Within LDA, AlB₂N₃ (Cmc2₁) is found to have a volume of 7.0 Å³/atom.
Within PBEsol, TaW₂Nb (F4̄3m) is found to have a volume of 16.5 Å³/atom.
Within r2SCAN, H-phase Ti₂AlC (biaxially strained by -2% in the (0001) plane) is found to have a volume of 13.4 Å³/atom.
Within LDA, TiS (P63/mmc) is found to have a volume of 14.0 Å³/atom. Experiment gives it a volume of 15.18 Å³/atom (diffraction).
Within MACE-MPA-0 (machine-learned potential), rhombohedral germanium monotelluride (biaxially strained by -0.8% in the (0001) plane) is found to have a volume of 28.4 Å³/atom. As measured, unstrained GeTe (Fm-3m) has a volume of 26.81 Å³/atom (diffraction).
Sn₂TeSe (P4/mmm) was studied in PET-OMAD-S (machine-learned potential), where its volume equals 28.8 Å³/atom.
Within PBE, rock salt lead(II) selenide (Fm3̄m) (P = 6 GPa) is found to have a volume of 27.1 Å³/atom. When PbSe (Fm-3m) at ambient pressure is measured, the volume is 28.67 Å³/atom (298 K, diffraction).
Within r2SCAN, tetragonal hafnium dihydride (biaxially strained by -0.8% in the (001) plane) is found to have a volume of 8.6 Å³/atom. In the lab, unstrained HfH2 (I4/mmm) shows a volume of 8.79 Å³/atom (diffraction).
Al₂Mo (P4/mmm) was studied in PET-OMAD-S (machine-learned potential), where its volume equals 18.7 Å³/atom.
Within PBE, titanium mononitride (uniaxial strain ∥ [001]: +1.2%) is found to have a volume of 9.7 Å³/atom. In the lab, unstrained TiN (Fm-3m) shows a volume of 9.49 Å³/atom (diffraction).
B₂PSb (P4̄m2) (P = 2 GPa) was studied in LDA, where its volume equals 13.9 Å³/atom.
Within LDA, NaAlSi (P4/nmm) (P = 4 GPa) is found to have a volume of 18.4 Å³/atom. Experimentally, NaAlSi (P4/nmm) at ambient pressure has a volume of 21.03 Å³/atom (diffraction).
indium(III) phosphide (biaxially strained by +1% in the (110) plane) was studied in PBEsol, where its volume equals 25.8 Å³/atom. As measured, unstrained InP (F-43m) has a volume of 25.41 Å³/atom (diffraction).
Within LDA, c-boron nitride is found to have a volume of 5.8 Å³/atom. Measurements on BN (F-43m) find a volume of 5.91 Å³/atom (diffraction).
Within r2SCAN, Ti₂PtAl (P3m1) is found to have a volume of 16.0 Å³/atom.
Pt₂In₃ (P3̄m1) was studied in PW91, where its volume equals 20.7 Å³/atom.